DFT results

When tetragonal K2Ba2BiSb [P-4m2, #115] is calculated with DFT-PBEsol, the calculated band gap is 0.9 eV.

We ran DFT (LDA) on rhombohedral SrPbSSe [R3m, #160] and found that its energy of formation is -1.4 eV per atom.

When rhombohedral Cd6SeTe5 [R3, #146] is calculated with MACE-MPA-0+D3(BJ) (machine-learned potential), the lowest optical phonon at the zone centre (negative if imaginary) is 24.51 cm⁻¹.

When rhombohedral Nb2W5 [R-3m, #166] (+0.5% biaxial strain in the (0001) plane) is calculated with DFT-PBEsol, the lowest optical phonon at the zone centre (negative if imaginary) is 140.3 cm⁻¹.

When orthorhombic PbO2 [Pnma, #62] is calculated with DFT (LDA), the density of states within about 0.4 eV of the Fermi level is 0.562 states/eV per atom.

When MnTa2O6 [C2/m] is calculated with r2SCAN50, the net moment is 0.6 μB per atom.

When NaSbSe2 [R-3m] is calculated with DFT-PBEsol, the volume is 25 Å³ per atom.

We ran TASK on orthorhombic ordered Cd0.25Hg0.5Zn0.25S0.25Te0.75 [Amm2, #38] (remark: doubtful: the gap is so narrow that the bands may be inverted) and found that its mean electron mass is 0.06 electron masses.

We ran DFT-HSE06 on orthorhombic Cu2ZnGeS2Te2 [Fmm2, #42] (at 4 GPa) and found that its calculated band gap is 0.6 eV.

When cubic Fe7Pt [Im-3m, #229] is calculated with SevenNet-0 (machine-learned potential), the bulk modulus is 161 GPa.

When tetragonal RbLaF4 [P4/mmm, #123] is calculated with AM05, the energy of formation is -3.7 eV per atom.

When In3Al2P2As3 [R3m] is calculated with DFT-HSE06, the volume is 25 Å³ per atom.

We ran DFT-HSE06 on TiWAl [P63/mmc] and found that its calculated band gap is 0.0 eV.

We ran DFT-HSE06 on monoclinic ordered KGa0.5Al0.5O2 [P2/m, #10] (remark: without LO-TO splitting) and found that its top optical phonon is 598 cm⁻¹.

We ran DFT-PBEsol on quaternary Heusler MnCoNiSn [F-43m, #216] (-0.5% biaxial strain in the (001) plane) and found that its net moment is 1.2 μB per atom. As measured, unstrained MnCoNiSn (F-43m) has a saturation moment per atom of 1.2 μB (5 K, magnetisation isotherm to 50 kOe).

When hexagonal ordered Zr2BTe0.5Se0.5 [P-6m2, #187] is calculated with AM05, the volume is 18 Å³ per atom.

We ran DFT (LDA) on rhombohedral As2SSe2 [R-3m, #166] (-1.5% biaxial strain in the (0001) plane) and found that its volume is 20 Å³ per atom.

When orthorhombic Sc5GaN6 [Pmmm, #47] is calculated with SevenNet-0 (machine-learned potential), the bulk modulus is 200 GPa.

When monoclinic ordered AlP0.4As0.6 [C2, #5] is calculated with DFT (LDA) (remark: doubtful: it includes the strain energy of another functional's geometry), the energy of formation is -0.5 eV per atom.

When Ba2SbZnN [P4/mmm] is calculated with optB88-vdW, the shear modulus (Hill average) is 24.27 GPa, the Young's modulus (Hill average) is 61.82 GPa, the elastic constant C11 is 88.61 GPa, the elastic constant C12 is 20.28 GPa, the elastic constant C13 is 24.68 GPa and the elastic constant C33 is 93.11 GPa.

When hexagonal TiRhGe [P-62m, #189] is calculated with LAK (remark: doubtful: it includes the strain energy of another functional's geometry), the energy of formation is -0.7 eV per atom.

We ran DSH on hexagonal YHAt2 [P6_3/mmc, #194] and found that its calculated band gap is 3.8 eV.

We ran DFT (LDA) on double perovskite Ba2MgWO6 (remark: doubtful: it includes the strain energy of another functional's geometry) and found that its energy of formation is -3.1 eV per atom.

When Sn3PtS6Se2 [P3m1] (-1.2% uniaxial strain along [11-20]) is calculated with r2SCAN+rVV10, the calculated band gap is 0.5 eV.